When the (011) surface of Rb5Gd2Sc3O10 (Cmcm) is calculated with r2SCAN+rVV10, the surface energy is 0.89 J/m². When the hexagonal hafnium diboride (10-11) surface is calculated with r2SCAN, the work function is 4.28 eV. As measured, HfB2 (P6/mmm) has a work function of 3.85 eV. We ran r2SCAN on La7Pt20B8 (#139) and found that its net magnetic moment is 0.00 μB per atom. We ran r2SCAN+rVV10 on the Zn2InTaN4 (001) surface (#121) (remark: may be polar) and found that its surface energy is 3.04 J/m². We ran r2SCAN+rVV10 on Cs2PtZn (P-3m1) and found that its net magnetic moment is 0.00 μB per atom. When perovskite CaRhO3 (Pnma) is calculated with r2SCAN, the bulk modulus is 185 GPa. We ran r2SCAN on MgCuAs (P4/nmm) and found that its volume is 16.4 Å³ per atom. Measurements on MgCuAs (P4/nmm) find a volume of 16.31 Å³/atom (diffraction). When MnRhAl2 (#139) is calculated with r2SCAN, the volume is 13.6 Å³ per atom.